First-principles data

Formula & Space group & Case & Method & Result & experimental value \\
\hline
Pa$_3$Te & No. 221 & at: R & r2SCAN, harmonic & r2SCAN frequency of the lowest optical mode at Γ (negative values denote imaginary frequencies) 112 cm-1; r2SCAN maximum zone-center phonon frequency without the nonanalytic correction 167 cm-1; lowest cell-doubling phonon frequency (r2SCAN, negative if imaginary) -31 cm-1; r2SCAN most negative phonon frequency (0 if no imaginary modes) -31 cm-1; maximum phonon frequency (r2SCAN) 174 cm-1; lowest phonon frequency at the R point (r2SCAN, imaginary modes reported as negative) -31 cm-1 & - \\
Cs$_2$CuO$_2$ (110) surface & No. 139 & - & r2SCAN+rVV10 & electron work function 3.12 eV & - \\
chromium niobate (CrNbO$_4$) & No. 109 & - & r2SCAN+U & bulk modulus K 223 GPa & CrNbO4 (alloy, P42/mnm): bulk modulus 180 GPa \\
ZrN & P63/mmc & (10-12) surface & r²SCAN & E$_{surf}$ 2.07 J/m² & - \\